When Nb5Ru6Pt (Immm) is calculated with DFT (r2SCAN), the average volume per atom is 16 Å^3/atom.
When Mg14MnVO16 (Pmmm) is calculated with r2SCAN+U, the average volume per atom is 9 Å^3/atom.
When CaCoCmO4 (I4mm) is calculated with r2SCAN+U, the average volume per atom is 12 Å^3/atom.
We ran DFT (r2SCAN) on Mn2ZnIn (P4/mmm) and found that its average volume per atom is 16 Å^3/atom.
When Ti6InGa (P-6m2) is calculated with DFT (r2SCAN), the average volume per atom is 17 Å^3/atom.
When Cr4Rh4Ir5 (I4/m) is calculated with DFT (r2SCAN), the average volume per atom is 14 Å^3/atom.
When MnNi3 (C2/m) is calculated with DFT (r2SCAN), the average volume per atom is 11 Å^3/atom. Experimentally, MnNi3 (Pm-3m) has a volume of 11.60 Å³/atom (diffraction).
We ran DFT (r2SCAN) on Ga6Al (P4/mmm) and found that its average volume per atom is 18 Å^3/atom.
When La4MgIn2 (R-3m) is calculated with DFT (r2SCAN), the average volume per atom is 34 Å^3/atom.
We ran DFT (r2SCAN) on Hf3Ti7Ga3Sb3 (P-62m) and found that its average volume per atom is 18 Å^3/atom.
We ran r2SCAN+rVV10 on Cs4OIBr (P21/m) and found that its average volume per atom is 42 Å^3/atom.
When TlH2PO3 (Pna21) is calculated with DFT (r2SCAN), the average volume per atom is 14 Å^3/atom. Measurements on TlH2PO3 (Pna21) find a volume of 14.14 Å³/atom (150 K, diffraction).
We ran r2SCAN+U+rVV10 on CsFeH3CP2O10 (P21/c) and found that its average volume per atom is 13 Å^3/atom. When CsFeH3CP2O10 (P21/c) is measured, the volume is 12.91 Å³/atom (295 K, diffraction).
When SrIn2P2 (R-3m) is calculated with r2SCAN+rVV10, the average volume per atom is 26 Å^3/atom. Experimentally, SrIn2P2 (P63/mmc) has a volume of 25.86 Å³/atom (90 K, diffraction).
When Mg3Rh2Ga (Fd-3m) is calculated with DFT (r2SCAN), the average volume per atom is 17 Å^3/atom.
When La3Ga4Cl (I4/mcm) is calculated with DFT (r2SCAN), the average volume per atom is 24 Å^3/atom. In experiments on La3Ga4Cl (I4/mcm), the volume is 23.85 Å³/atom (293 K, diffraction).
When Tb10B2Br15 (P-1) is calculated with r2SCAN+rVV10, the average volume per atom is 28 Å^3/atom. Experimentally, it has a volume of 28.30 Å³/atom (diffraction).
We ran r2SCAN+rVV10 on Cs6I3Br2F (C2/m) and found that its average volume per atom is 47 Å^3/atom.
We ran DFT (r2SCAN) on Ni5Ge (Cmme) and found that its average volume per atom is 11 Å^3/atom.
We ran r2SCAN+U+rVV10 on K2CeCuCl8 (P-1) and found that its average volume per atom is 28 Å^3/atom.
We ran r2SCAN+rVV10 on Tl3GeTe3 (P-1) and found that its average volume per atom is 34 Å^3/atom.
When LiIrPt2 (Cmmm) is calculated with DFT (r2SCAN), the average volume per atom is 14 Å^3/atom.
When NaAu4Ga2 (P21/c) is calculated with DFT (r2SCAN), the average volume per atom is 18 Å^3/atom. Measurements on it find a volume of 18.04 Å³/atom (293 K, diffraction).
We ran DFT (r2SCAN) on Ho5Pt3 (P63/mcm) and found that its average volume per atom is 23 Å^3/atom.
When La2SnSi (P21/m) is calculated with DFT (r2SCAN), the average volume per atom is 29 Å^3/atom.
We ran DFT (r2SCAN) on CaPt3P (P4mm) and found that its average volume per atom is 17 Å^3/atom.
When Rb2HAsO4·2H2O (P21/c) is calculated with DFT (r2SCAN), the average volume per atom is 13 Å^3/atom. Measurements on it find a volume of 12.97 Å³/atom (100 K, diffraction).
When Ca3Au8Sn3 (C2/m) is calculated with DFT (r2SCAN), the average volume per atom is 22 Å^3/atom.
When K3PbCu2F9 (P-3m1) is calculated with DFT (r2SCAN), the average volume per atom is 15 Å^3/atom.
When CuFe2Rh3S8 (R3m) is calculated with DFT (r2SCAN), the average volume per atom is 17 Å^3/atom.
When Tl3Nd2TbTe6 (C2/m) is calculated with r2SCAN+rVV10, the average volume per atom is 35 Å^3/atom.
We ran DFT (r2SCAN) on LaYCo2Ge4 (Amm2) and found that its average volume per atom is 18 Å^3/atom.